First-principles data

With hybrid DFT (HSE06), we obtain for calcite-type iron borate (R-3c, #167) a V/N of 8.9 Å3/atom. Measurements on it find a volume of 8.95 Å³/atom (diffraction).